Calculations on a neutral O monovacancy (site 2 of 3) in V<sub>2</sub>O<sub>5</sub> in Fdd2, orthorhombic (in the oxygen-rich limit, using a cell of 28 atoms) with r²SCAN yield a formation energy of 5.16 eV.
Calculations on Ru at the Sb position in Sb<sub>2</sub>Se<sub>2</sub>Te in R-3m, rhombohedral (1-in-14 replacement) with r2SCAN+rVV10 yield a computed widest gap near the Fermi level of 0.336 eV and a computed gap between filled and empty levels of 0.000 eV.
With PBEsol, we obtain for Pt at the Ta position in Ba<sub>2</sub>LaTaO<sub>6</sub> in R-3, rhombohedral (1-in-4 replacement) a substitution energy of 8.94 eV.
Calculations on a neutral In self-interstitial in Sr<sub>2</sub>In in P31m, trigonal (27-atom supercell) with optB88-vdW yield a density of states within about 0.4 eV of the Fermi level of 0.851 states/eV per atom.
With PET-OMat-S (machine-learned potential), we obtain for VPd<sub>6</sub>Cu<sub>5</sub> in Cmmm, orthorhombic a bulk modulus of 157 GPa.
Calculations on Co at the Fe position in Ba<sub>3</sub>RuFe<sub>2</sub>O<sub>9</sub> in P-3m1, trigonal (1-in-4 replacement) with r2SCAN+rVV10 yield a substitution energy of 1.49 eV.
Calculations on Ta<sub>2</sub>Mo<sub>2</sub>C<sub>3</sub> (001) in C2/m, monoclinic (10.4 Å thick layer) with HSE06 (remark: doubtful: it includes the strain energy of another functional's geometry) yield a surface energy of 2.42 J/m².
With vdW-DF2, we obtain for CaAg<sub>2</sub>SnS<sub>4</sub> in I-42m, tetragonal an electron effective mass of 0.21 electron masses.
With HSE06, we obtain for Co<sub>6</sub>GaAl<sub>5</sub> (010) in Cmmm, orthorhombic (18.0 Å thick layer) a computed band gap of 0.00 eV.
With MACE-MPA-0 (machine-learned potential), we obtain for Ca<sub>2</sub>Pd<sub>2</sub>Ag in Immm, orthorhombic a volume of 22.7 Å³ per atom.
Calculations on Ca<sub>2</sub>AgBiS<sub>4</sub> in P2/m, monoclinic with PBE0 yield a computed band gap of 2.79 eV.
Calculations on Zn2GaPN4 in I-4 with PBEsol yield an elastic Debye temperature of 649.7 K.
With r²SCAN, we obtain for Be2Nd2SiO7 in P-421m a volume of 11.3 Å³ per atom. Experimentally, it has a volume of 11.31 Å³/atom (diffraction).
Calculations on Fe<sub>6</sub>CrMo<sub>2</sub>Mn<sub>3</sub> in Immm, orthorhombic with PET-OMat-S (machine-learned potential) yield a formation energy of 0.07 eV per atom.
Calculations on Pt at the Ir position in double perovskite Ba<sub>2</sub>LuIrO<sub>6</sub> (1-in-4 replacement) with vdW-DF-C09 (remark: doubtful: it includes the strain energy of another functional's geometry) yield a substitution energy of 0.77 eV.
With r²SCAN, we obtain for a neutral Sc-on-Au antisite in Sc2AuGa3 in P3m1 (36-atom cell) a mean outward shift of the defect site's first shell of neighbours of 0.011 Å and a largest shift of a host atom of 0.262 Å.
Calculations on CuInSe<sub>2</sub> in I-42m, tetragonal with PBEsol yield a bulk modulus of 22 GPa. In experiments on CuInSe2 (chalcopyrite, I-42d), the bulk modulus is 53.6 GPa.
Calculations on Sn at the In position in ordered In<sub>0.25</sub>Ga<sub>0.25</sub>Al<sub>0.5</sub>Sb in P-42m, tetragonal (1-in-6 replacement) with r²SCAN yield a lattice constant a of 7.848 Å, a lattice constant c of 3.180 Å, a mean distance from the doped site to its 6 nearest neighbours of 3.064 Å and a change in volume per atom of 0.236 %.
With r2SCAN+rVV10, we obtain for neutral antisite S on the W sublattice in WSnS<sub>4</sub> in P-3m1, trigonal (48-atom supercell) (remark: doubtful: the moment doesn't fit the electron count, so bands are partly filled on this k-mesh) a net spin moment of the cell of 1.067 μB and a largest spin moment on one atom of 0.146 μB.
With LAK, we obtain for MnB<sub>2</sub>TiO<sub>6</sub> in R-3, rhombohedral a largest spin moment on one atom of 4.545 μB.
With PBEsol, we obtain for Li<sub>4</sub>CuNCl<sub>2</sub> in Immm, orthorhombic a volume of 15.3 Å³ per atom.
Calculations on Cd at the Ga position in Sc<sub>3</sub>GaCN in P-3m1, trigonal (1-in-6 replacement) with r²SCAN yield a density of states within about 0.4 eV of the Fermi level of 0.527 states/eV per atom.
With vdW-DF2, we obtain for a (001) film of Lu2ZrO5 (about 11 Å thick (on the ordered crystal's own axes), with Sc for the outermost Lu) a computed smallest direct gap of 3.474 eV.
With PBEsol, we obtain for CaNi<sub>2</sub>O<sub>5</sub> (100) in Pmmn, orthorhombic (5.4 Å thick layer) a surface energy of 0.59 J/m².